Compound  Symmetry  System  Method  Result  measured
alpha′-InAg<sub>3</sub>  Pm-3m  -  DFT (LDA)  V/N 17.2 Å3/atom  volume 17.79 Å³/atom (diffraction)
C<sub>2</sub>H<sub>6</sub>Br<sub>5</sub>SeTa  Cmc2<sub>1</sub>  -  MS1  calculated minimum vertical band gap 2.241 eV  -
SnBr<sub>3</sub> (tin bromide)  R-3  -  HSE06+D3  crystal density 3.420 g cm⁻³; mean nearest-neighbour distance 2.460 Å; lattice parameter a 7.082 Å; unit-cell edge length c 24.04 Å; average nearest-neighbor distance at the 4-coordinate Sn site 2.549 Å  -
intermetallic MnIr<sub>2</sub>Al<sub>3</sub>  P4/mmm  -3.6% (110) biaxial strain, out-of-plane dimension fixed  DFT-PBEsol  mean nearest-neighbour distance 2.455 Å; min. Al–1NN distance 2.419 Å; distance from Al to its farthest first-shell neighbor 2.977 Å  -
TiMnIrSn  F-43m  -  DFT-HSE06  calculated VBM–CBM gap 1.28 eV  -
BaRu<sub>2</sub>Ge<sub>2</sub> (barium ruthenium germanide)  Fddd  under 6 GPa pressure  SevenNet-l3i5 (machine-learned potential)  V/N 20.6 Å3/atom  -
Cu4Cd2Ge2SeSTe6  Cm  +3% biaxial strain in the (001) plane  DFT-PBEsol  E(ε) − E(0) 13.18 meV atom⁻¹; mean in-plane stress σ<sub>∥</sub> (positive = tensile) 2.677 GPa  -
Ni7Pb  P-6m2  -  SevenNet-0 (machine-learned potential)  compression modulus 155 GPa  -
AgIn2Cl7  R-3m  -  DFT-HSE06  calculated VBM–CBM gap 1.33 eV  -
ZnCd<sub>4</sub>STe<sub>4</sub>  Cm  -  DFT (LDA)  calculated VBM–CBM gap 0.37 eV  -
KTaSe<sub>2</sub> (potassium tantalum selenide)  P6<sub>3</sub>/mmc  -  DFT-r2SCAN  enthalpy of formation -1.08 eV atom⁻¹  -
YNbO<sub>4</sub> (yttrium niobium oxide)  I4<sub>1</sub>/amd  -  MACE-MPA-0 (machine-learned potential)  V/N 15.2 Å3/atom  YNbO4 (C2/c): volume 12.36 Å³/atom (diffraction)